Calculations on ordered Sr₀.₂₅Ca₀.₇₅F₂ [Pm3̄m] with r²SCAN yield an average κL at 300 K of 5.549 W/(m·K) and a κl,avg (300 K, no isotope scattering) of 5.564 W/(m·K).

With r²SCAN, we obtain for cubic spinel zinc gallate an average κL at 300 K of 25.79 W/(m·K) and a κl,avg (300 K, no isotope scattering) of 26.24 W/(m·K). Experiment gives it a thermal conductivity of 19.46 W/(m K) (polycrystal, 295 K).

Calculations on alpha-tin monosulfide (-2% uniaxial strain along [001]) with PET-OMat-S (machine-learned potential) yield an average κL at 300 K of 1.536 W/(m·K) and a κl,avg (300 K, no isotope scattering) of 1.551 W/(m·K). When unstrained SnS (Pnma) is measured, the thermal conductivity is 3.03 W/(m K) (single crystal, 298 K, lattice part, before Se alloying).

With GGA-PBEsol, we obtain for calcium fluoride (CaF₂) [Fm3̄m] an average κL at 300 K of 9.531 W/(m·K) and a κl,avg (300 K, no isotope scattering) of 9.578 W/(m·K). In the lab, it shows a thermal conductivity of 10 W/(m K) (300 K).

With GGA-PBEsol, we obtain for ordered Mg₀.₄Cd₀.₂Zn₀.₄O [R3̄m] (+1.5% uniaxial strain along [1-100]) (remark: doubtful: the result may have an error that comes from the set-up or the analysis) an average κL at 300 K of 5.311 W/(m·K), a κph(300 K) perpendicular to the c axis of 5.979 W/(m·K), a κL along the c axis at 300 K of 3.976 W/(m·K) and a κl,avg (300 K, no isotope scattering) of 5.384 W/(m·K).

With PET-OMat-S+D3(BJ) (machine-learned potential), we obtain for barium magnesium nitride (BaMg₂N₂) [P3̄m1] an average κL at 300 K of 5.415 W/(m·K), a κph(300 K) perpendicular to the c axis of 6.390 W/(m·K), a κL along the c axis at 300 K of 3.466 W/(m·K) and a κl,avg (300 K, no isotope scattering) of 5.476 W/(m·K).

Calculations on ordered Sc₀.₂₅In₀.₂₅Al₀.₅N [R3̄m] (at 5 GPa) with r²SCAN (remark: doubtful: the k-mesh, or the interpolation on it, may be too coarse) yield an average κL at 300 K of 14.16 W/(m·K), a κL along the c axis at 300 K of 9.151 W/(m·K) and a κl,avg (300 K, no isotope scattering) of 14.17 W/(m·K).

Calculations on ordered Mg₀.₅Hg₀.₅Se [I4̄2d] with PET-OMat-S (machine-learned potential) yield an average κL at 300 K of 0.969 W/(m·K), a κph(300 K) perpendicular to the c axis of 0.975 W/(m·K), a κL along the c axis at 300 K of 0.957 W/(m·K) and a κl,avg (300 K, no isotope scattering) of 0.978 W/(m·K).